[MS0] monoclinic Ag2SiS3 [Cc]: ΔE_f = -0.36 eV per atom
[DFT-PBEsol] ilmenite CdSnO3 [R-3], -1.2% biaxial strain in the (10-10) plane (remark: doubtful): one-third of the trace of the high-frequency dielectric tensor = 4.973, directionally averaged long-wavelength refractive index = 2.230
[rev-vdW-DF2] monoclinic Mg2Cd4S3Se3 [Cm], on the lattice of Mg2Pb4S3Se3: calculated minimum vertical band gap = 0.461 eV
[PET-OMat-S+D3(BJ) (machine-learned potential)] orthorhombic YMoN3 [Pmc21]: lowest Γ-point phonon frequency excluding acoustic modes (imaginary reported as negative) = 84.26 cm^-1
[SevenNet-0 (machine-learned potential)] rhombohedral K5H4F [R-3m], +2.4% shear strain between [0001] and [11-20]: lowest Γ-point phonon frequency excluding acoustic modes (imaginary reported as negative) = 45.80 cm^-1
[DFT (r2SCAN)] zinc-blende GaN [F-43m], at 12 GPa (remark: doubtful: the result may have an error that comes from the set-up or the analysis): Voigt–Reuss–Hill shear modulus = 111.6 GPa, Young's modulus (Voigt–Reuss–Hill average) = 289.8 GPa, elastic stiffness constant C11 = 324.6 GPa, elastic stiffness constant C12 = 197.1 GPa, elastic stiffness constant C44 = 162.3 GPa; vs experiment: GaN (F-43m): Young's modulus = 293 GPa (film, Berkovich nanoindentation), C12 = 149 GPa (film, 515 nm, 295 K, surface Brillouin scattering), C44 = 157.7 GPa (film, 515 nm, 295 K, surface Brillouin scattering); GaN (F-43m) at ambient pressure: C11 = 285 GPa (4.7 K, picosecond acoustics); GaN (P63mc) at ambient pressure: shear modulus = 123 GPa (isotropic average of measured elastic constants)
[DFT (r2SCAN)] SrCd2O3 [Immm], on the lattice of SrZn2O3: lowest Γ-point phonon frequency excluding acoustic modes (imaginary reported as negative) = -210.1 cm^-1, one-third of the trace of the high-frequency dielectric tensor = 4.621, directionally averaged long-wavelength refractive index = 2.150
[AM05] orthorhombic CsRb3Br3I [Amm2]: ΔE_f = -1.92 eV per atom
[vdW-DF-C09] tetragonal Ca2IrH5 [I4mm], on the lattice of Sr2IrH5: calculated minimum vertical band gap = 0.779 eV
[optPBE-vdW] cubic ScRuNiIn [F-43m]: bulk modulus B = 136 GPa
[DFT-PBEsol] tetragonal Mg2ZnO3 [I4/mmm], +1.6% uniaxial strain along [001], other dimensions held: energy relative to the unstrained structure = 1.625 meV/atom, σ_uniaxial (tensile > 0) = 4.108 GPa
[DFT-PBEsol] rhombohedral Hf2V3Co [R-3m], -1% uniaxial strain along [11-20]: density of states N(E) averaged over approximately E_F ± 0.2 eV = 0.826 states/eV per atom, energy relative to the unstrained structure = 0.744 meV/atom, σ_uniaxial (tensile > 0) = -1.492 GPa